DFT results

CeB3C3 (space group R3m), +3% isotropic strain within the (0001) plane by r2SCAN (remark: doubtful) => DOS near E_F (about ±0.2 eV) 0.281 states/eV per atom, electron spin polarization in an energy window around E_F 33.76 %
HgPBr (space group Cm), +0.75% isotropic strain within the (001) plane by PBE+D3(BJ) => DOS near E_F (about ±0.2 eV) 0.105 states/eV per atom, elastic strain energy 0.836 meV atom⁻¹, ⟨σ_∥⟩ (tension positive) 0.671 GPa
BiNiCuAg (space group F-43m) by r2SCAN => DOS near E_F (about ±0.2 eV) 0.349 states/eV per atom, avg. Fermi velocity v_F 6.397 10⁵ m/s
ordered W0.5Mo0.5O3 (space group P4/mmm) by LDA (VWN) (remark: doubtful) => DOS near E_F (about ±0.2 eV) 0.088 states/eV per atom
Sr2TiMoO6 (space group I4/m) by PBE => DOS near E_F (about ±0.2 eV) 0.338 states/eV per atom, electron spin polarization in an energy window around E_F 10.72 %
Sn2SSe2Te (space group P3m1), fixed Mo2SSe2Te cell by r2SCAN => DOS near E_F (about ±0.2 eV) 0.447 states/eV per atom
AgSbTe2 (space group R-3m) by r2SCAN => DOS near E_F (about ±0.2 eV) 0.195 states/eV per atom, total energy with respect to the P4/mmm structure -57.82 meV atom⁻¹
AlLi2Ti (space group Fm-3m) by BLYP => DOS near E_F (about ±0.2 eV) 0.642 states/eV per atom, avg. Fermi velocity v_F 3.071 10⁵ m/s
WHf4Si5 (space group R-3m), at 3 GPa by PBEsol => DOS near E_F (about ±0.2 eV) 0.299 states/eV per atom
ReW3 (space group P4/mmm) by PBEsol => DOS near E_F (about ±0.2 eV) 0.634 states/eV per atom, avg. Fermi velocity v_F 5.628 10⁵ m/s
Zn2HgSe3 (space group Immm) by PBE+D3 => DOS near E_F (about ±0.2 eV) 0.387 states/eV per atom, polycrystalline shear modulus in the Voigt-Reuss-Hill approximation 28.37 GPa, Hill-averaged Young's modulus 75.16 GPa
GaAuScY (space group F-43m) by LDA (VWN) => DOS near E_F (about ±0.2 eV) 0.805 states/eV per atom, avg. Fermi velocity v_F 3.258 10⁵ m/s
Bi3Ga2In (space group P3m1) by r2SCAN => DOS near E_F (about ±0.2 eV) 0.080 states/eV per atom
V3CN2 (space group R32), fixed Nb3CN2 cell by LDA => DOS near E_F (about ±0.2 eV) 0.839 states/eV per atom
Sn2Ni2CuAg3 (space group P-4m2), under uniaxial strain of -0.8% in the [100] direction by BLYP => DOS near E_F (about ±0.2 eV) 0.445 states/eV per atom
CoRuSi2 (space group P4/mmm), at 9 GPa by LDA => DOS near E_F (about ±0.2 eV) 0.440 states/eV per atom
face-centered cubic Al by r2SCAN => DOS near E_F (about ±0.2 eV) 0.364 states/eV per atom, avg. Fermi velocity v_F 15.46 10⁵ m/s
V2Se5 (space group P2/m), at 3 GPa by PBEsol => DOS near E_F (about ±0.2 eV) 0.644 states/eV per atom, electron spin polarization in an energy window around E_F 12.08 %, maximum atom-resolved spin moment 0.728 Bohr magnetons, enthalpy relative to the I4/mmm phase -336.3 meV atom⁻¹
PtNi3Al4 (space group P4/mmm), +2% biaxial strain in the (100) plane, other dimensions held by PBEsol => DOS near E_F (about ±0.2 eV) 0.416 states/eV per atom
Sn8AuPd (space group C222), +3% isotropic strain within the (100) plane by r2SCAN+rVV10 (remark: doubtful) => DOS near E_F (about ±0.2 eV) 0.396 states/eV per atom
NbIr3 (space group Pm-3m) by PBEsol => DOS near E_F (about ±0.2 eV) 0.389 states/eV per atom, avg. Fermi velocity v_F 6.103 10⁵ m/s, polycrystalline shear modulus in the Voigt-Reuss-Hill approximation 221.8 GPa, Hill-averaged Young's modulus 549.2 GPa, elastic tensor component C11 569.5 GPa, elastic tensor component C12 238.7 GPa
orthorhombic WB by PBEsol => DOS near E_F (about ±0.2 eV) 0.400 states/eV per atom, avg. Fermi velocity v_F 6.643 10⁵ m/s
PbSiGe2 (space group R3m) by rSCAN => DOS near E_F (about ±0.2 eV) 0.104 states/eV per atom
Ge4SiC3 (space group P3m1) by r2SCAN => DOS near E_F (about ±0.2 eV) 0.165 states/eV per atom
RuTiSr2O6 (space group I4/m) by PBE => DOS near E_F (about ±0.2 eV) 0.594 states/eV per atom
rock salt ZnSe by PBEsol => DOS near E_F (about ±0.2 eV) 0.336 states/eV per atom, avg. Fermi velocity v_F 5.185 10⁵ m/s, polycrystalline shear modulus in the Voigt-Reuss-Hill approximation 39.32 GPa, Hill-averaged Young's modulus 101.9 GPa, elastic tensor component C11 140.4 GPa, elastic tensor component C12 54.46 GPa [lab value: ZnSe (F-43m): shear modulus 29.1 GPa, Young's modulus 70.3 GPa]
BiAgO3 (space group R-3), under uniaxial strain of +3.6% in the [0001] direction by r2SCAN => DOS near E_F (about ±0.2 eV) 0.561 states/eV per atom, elastic strain energy 2.934 meV atom⁻¹, stress along the uniaxial loading direction (positive for tension) 1.894 GPa
Pd6FeMn (space group Fm-3m) by PBEsol => DOS near E_F (about ±0.2 eV) 0.763 states/eV per atom, maximum atom-resolved spin moment 3.845 Bohr magnetons
Al2GaN2As (space group P3m1) by r2SCAN (remark: doubtful) => DOS near E_F (about ±0.2 eV) 0.134 states/eV per atom
CoNiO2 (space group R-3m), fixed PtCoO2 cell by PBE (remark: doubtful) => DOS near E_F (about ±0.2 eV) 0.805 states/eV per atom, electron spin polarization in an energy window around E_F -32.39 %
D022 Al3Ti, -3% isotropic strain within the (001) plane by PBEsol => DOS near E_F (about ±0.2 eV) 0.364 states/eV per atom, avg. Fermi velocity v_F 5.237 10⁵ m/s, ⟨σ_∥⟩ (tension positive) -9.446 GPa
MoSnS2Te2, sheet by PBE+rVV10L => DOS near E_F (about ±0.2 eV) 0.423 states/eV per atom